## BiGaO2Te (I4mm, #107)
GGA-PBE results
atomic volume: 18.3 Å^3/atom

## AlGa5P6 (C222, #21), -1.2% biaxial strain in the (001) plane
r2SCAN meta-GGA results
atomic volume: 20.0 Å^3/atom

## SiO2 (P6222)
PBE+D3(BJ) results
atomic volume: 13.8 Å^3/atom
expt.: volume 13.23 Å³/atom (diffraction)

## CrB (Cmcm), -1.6% biaxial strain in the (001) plane
SevenNet-l3i5 (machine-learned potential) results
atomic volume: 8.2 Å^3/atom
expt.: unstrained CrB (Cmcm): volume 8.50 Å³/atom (diffraction)

## Sc2In3Al2N7 (R3m), +1.5% uniaxial strain along [0001]
r2SCAN meta-GGA results
atomic volume: 11.2 Å^3/atom

## ordered Ta0.2Nb0.8N (Amm2, #38), +0.8% biaxial strain in the (001) plane
r2SCAN meta-GGA results
atomic volume: 11.0 Å^3/atom

## Al3N4Y (Pmmm, #47)
PET-MAD-S 1.6 (machine-learned potential) results
atomic volume: 10.0 Å^3/atom

## HfSi4Ta2Zr (Pmm2, #25)
SevenNet-l3i5 (machine-learned potential) results
remark: doubtful: it relaxed to a cell whose proportions differ from the given one's by over 8%
atomic volume: 17.9 Å^3/atom

## PbGe2 (P-3m1)
LAK results
atomic volume: 31.1 Å^3/atom

## Sr3HfTi2O9 (P4/mmm), +0.5% biaxial strain in the (100) plane
r2SCAN meta-GGA results
atomic volume: 12.7 Å^3/atom

## Er6Fe16Si7 (Fm-3m, #225)
GGA-PBE results
atomic volume: 13.8 Å^3/atom

## C4NbTaW2 (P2/m, #10), -1% biaxial strain in the (100) plane
PET-OMat-S (machine-learned potential) results
atomic volume: 10.8 Å^3/atom

## WC-type niobium mononitride
GGA-PBEsol results
atomic volume: 10.6 Å^3/atom
expt.: volume 10.44 Å³/atom (diffraction)

## ordered Mo0.5W0.5O3 (P4/mmm, #123)
r2SCAN meta-GGA results
atomic volume: 13.6 Å^3/atom

## Hf2MoSi2Ti (P21/m, #11)
MACE-MPA-0 (machine-learned potential) results
atomic volume: 16.7 Å^3/atom

## O6Si2Zr (C2, #5)
PET-OMAD-S (machine-learned potential) results
atomic volume: 15.7 Å^3/atom